DFT results

zircon-type PrCrO4 / r²SCAN+U / V/N 14.7 Å^3/atom; vs experiment: volume 14.45 Å³/atom (diffraction)
BaCuB2O5 (C2) / r²SCAN+DMFT at 600 K, paramagnetic / largest instantaneous local magnetic moment along one axis from DMFT 0.95 Bohr magnetons / largest PM-state long-lived site magnetic moment along one axis calculated with DMFT 0.88 Bohr magnetons / DMFT band gap in the paramagnetic phase 4.08 eV
SbPS4 (P-1), (01-1) surface / r²SCAN+rVV10 / surface energy σ 0.12 J/m2
yttrium cobalt silicide YCo2Si (Cmcm) / r2SCAN / rigidity modulus 72 GPa / Young's modulus E 183 GPa
lithium magnesium hydride LiMgH3 (R3c) / r2SCAN / bulk modulus B 41 GPa
barium tin ruthenium oxide Ba3SnRuO7 (I4mm) / r2SCAN (remark: the magnetic order is undecided) / net spin moment 0.17 Bohr magnetons per atom
Tm4Mn4Sn7 intermetallic (I4/mmm) / r2SCAN / bulk modulus B 71 GPa
TbTiSi (P4/nmm), temperature: 300 / r2SCAN (remark: without scattering by electrons or spins; metallic, and in good metals electrons carry most of the heat; the lattice part leaves out scattering by electrons, so may be too high) / largest eigenvalue of κ_lat (r2SCAN, phonon BTE, T = 300 K) 15.20 W m-1 K-1 / isotope-pure κ_ph at T = 300 K, averaged over directions (BTE, r2SCAN) 14.08 W m-1 K-1 / κ_ph,a (300 K, r2SCAN BTE) 15.20 W m-1 K-1 / component of the lattice thermal conductivity tensor along b at 300 K (DFT-r2SCAN, BTE) 15.20 W m-1 K-1 / lattice thermal conductivity along the c axis at 300 K (BTE, r2SCAN) 11.59 W m-1 K-1
L12 Ni3Sn (Pm-3m) / r2SCAN / V/N 12.5 Å^3/atom; vs experiment: volume 13.03 Å³/atom (diffraction)
γ-TiAl (101) / r2SCAN / workfunction 4.36 eV
SrAl2As2O7 (02-21) (R-3) / r2SCAN (remark: may be polar) / surface energy σ 0.93 J/m2
La2NiGa (Amm2), no spin / r2SCAN / crystallographic density D_x 6.73 g/cc / cohesive energy E_c 4.28 eV per atom / electronic density of states at the Fermi level N(E_F) 0.995 per eV per atom
vanadium aluminum carbide V3AlC2 (P6_3/mmc) / r2SCAN / formation energy -0.61 eV per atom
Ca4MnO5 (C2/m) / HSE06 / formation energy -2.76 eV per atom
Rb3Ag3Bi2 intermetallic (R-3m) / HSE06 / theoretical smallest valence-to-conduction band separation at the same k-point 1.80 eV
FeScW2O8 (P-1) / r²SCAN+U / formation energy -2.46 eV per atom
manganese iron sulfide Mn3FeS6 (R-3) / r2SCAN / rigidity modulus 37 GPa / Young's modulus E 90 GPa
Cs2TlYBr6 (Fm-3m), (110) surface / r²SCAN+rVV10 (remark: perhaps lowered by a distortion) / surface energy σ 0.16 J/m2
sodium lanthanum ruthenium hydride NaLaRuH6 (F-43m) / HSE06 / theoretical smallest valence-to-conduction band separation at the same k-point 3.85 eV
Fe7Sb10O18Br8 (P-1) / r²SCAN+U+rVV10 / bulk modulus B 32 GPa
ThHg2Sn intermetallic (P4/mmm) / r2SCAN / net spin moment 0.00 Bohr magnetons per atom
orthorhombic ZnSnN2 (110) (Pna2_1) / r²SCAN+rVV10 (remark: may be polar) / surface energy σ 1.82 J/m2
Ga4GeS4 (Pa-3) / HISS / theoretical bandgap energy E_g from HISS 3.32 eV / theoretical E_g^dir − E_g (HISS) 0.00 eV
Lu4CoGe8 (Pmm2), (110) surface, no spin / r2SCAN / surface energy σ 1.21 J/m2
hafnium iron boride HfFe3B2 (P6/mmm) / r2SCAN (remark: the magnetic order is undecided) / net spin moment 0.71 Bohr magnetons per atom
TiCoSi (P-62m) / r2SCAN / V/N 12.8 Å^3/atom
Zn4MnSe4S (Imm2) / r2SCAN / net spin moment 0.00 Bohr magnetons per atom
MnRuSn4 intermetallic (I422) / r2SCAN / relative increase in magnetic moments upon 1% volume expansion 1.02 %
Sc3Fe8Al intermetallic (P3m1) / r2SCAN / bulk modulus B 117 GPa
Ag2MgSnTe4 (I-42m), (001) surface / r²SCAN+rVV10 / surface energy σ 0.31 J/m2
Al4C2SeS (R3m) / r2SCAN / net spin moment 0.00 Bohr magnetons per atom
potassium tantalum oxide K4Ta3O10 (I4/mmm) / r2SCAN / rigidity modulus 67 GPa / Young's modulus E 169 GPa